Simulation summary

ordered Sc0.5Al0.5N (P3m1) | PBEsol | computed minimum direct band gap 3.118 eV
SnCSi2O8 (C2), +1.5% biaxial strain in the (010) plane | HSE06@PBE | computed minimum direct band gap 4.736 eV
ZnGa2S4 (zinc gallium sulfide) (I-42m) | rev-vdW-DF2 | computed minimum direct band gap 1.874 eV
PbCdSe2 (R-3m) | r2SCAN | computed minimum direct band gap 1.139 eV
CsSnClI2 (Pmmm) | GW (G0W0@PBE) | computed minimum direct band gap 2.740 eV
GeSi2O6 (C222), +1% axial strain in the [010] direction | revPBE | computed minimum direct band gap 4.840 eV
Zn6S5Se (P3m1) | LDA (VWN) | computed minimum direct band gap 1.461 eV
rutile nickel difluoride | HSE06 | computed minimum direct band gap 5.971 eV | highest spin moment of any atom 1.752 μ_B; vs experiment: band gap = 9.0 eV, ordered moment = 1.99 μB (rutile, powder, for Ni, neutron diffraction)
Cd5ZnS6 (R3), on the lattice of Cd5ZnSe6 | HSE06@PBE | computed minimum direct band gap 1.852 eV
α-germanium monotelluride, under an applied pressure of 1.5 GPa | PBEsol0 | computed minimum direct band gap 1.178 eV
ordered MoS0.25Se1.75 (P3m1), (0001) biaxial strain, ε = -2.4% | HSE06@PBE | computed minimum direct band gap 1.907 eV
SnPtSe4, sheet, -1.5% biaxial strain in its plane | PW91 | computed minimum direct band gap 1.210 eV
Al3GaN4 (Pm-3m), at 4 GPa | revPBE | computed minimum direct band gap 1.960 eV; vs experiment: Al0.75Ga0.25N (alloy, wurtzite, P63mc): band gap = 5.25 eV (film, 300 K, deep-UV photoluminescence)
ScCuS2 (P3m1), -2.4% axial strain in the [0001] direction | PBEsol0 | computed minimum direct band gap 3.322 eV; vs experiment: unstrained ScCuS2 (P3m1): smallest direct gap = 2.3 eV (optical absorption)
NbCl2Br2 (Cm), under an applied pressure of 3 GPa | vdW-DF2 | computed minimum direct band gap 0.834 eV
GeBi4Te7 (P-3m1), at 2 GPa | LDA | computed minimum direct band gap 0.229 eV; vs experiment: GeBi4Te7 (P-3m1) at ambient pressure: band gap = 0.22 eV (0 K, intrinsic conductivity against temperature)